- B3Al2As5 in C2: r²SCAN mean atomic volume 17.1 A^3/atom
- NbAlN in P4/nmm: optB86b-vdW (remark: doubtful: it includes the strain energy of another functional's geometry) enthalpy of formation -0.71 eV/atom
- SnGeBi4Te8, two-dimensional crystal: GGA-PBE (remark: doubtful) ionization potential (IP) 5.18 eV
- Mg4SSeTe2 in P-42m, (001)-plane biaxial strain: +1%: GGA-PBEsol static dielectric constant κ 7.8
- Hg2Mn4Se5Te in P3m1: HSE largest single-site spin moment (m_max) 4.545 Bohr magnetons
- TaNbVN3 in P3m1: PET-OMAD-S (machine-learned potential) C44 196.6 GPa, Poisson's ratio (Voigt–Reuss–Hill average) 0.225, speed of sound (longitudinal, polycrystalline) 7.593 km/s, S-wave velocity of the polycrystalline material 4.521 km/s, Debye characteristic temperature from elastic data 692.7 K
- MoSeTe, two-dimensional crystal, under an in-plane biaxial strain of +1.5%: GGA-PBEsol mean nearest-neighbour (NN) spacing 2.599 Å, vertical height h between the lowest and highest atoms 3.887 Å, shortest Mo–neighbor distance in the first coordination shell 2.500 Å, maximum first-shell Mo–neighbour separation r_max 2.846 Å
- B2 MnRh: MACE-MPA-0 (machine-learned potential) (remark: without LO-TO splitting) highest-frequency Γ mode without LO–TO splitting 197 cm⁻¹
- MoTiN2 in P4/mmm: GGA-PBEsol density ρ 7.434 g/cm³, mean nearest-neighbour (NN) spacing 2.124 Å, lattice parameter a 3.003 Å, c-axis lattice parameter 4.256 Å, average Ti-site bond length (6 nearest neighbors) 2.125 Å
- infinite-layer CaCuO2: RPBE N(E) within ~0.2 eV of EF 0.188 states/eV per atom, average electron speed at the Fermi level 6.419 10⁵ m/s
- L10 CoPt in P4/mmm, ferromagnetic configuration: rSCAN total magnetic moment per atom 1.21 μ_B/atom [measured: CoPt (P4/mmm): net moment = 1.2 μB/atom]
- InGa2Al2P5 in Imm2: GGA-PBE directionally averaged hole effective mass (harmonic mean) 0.409 m_e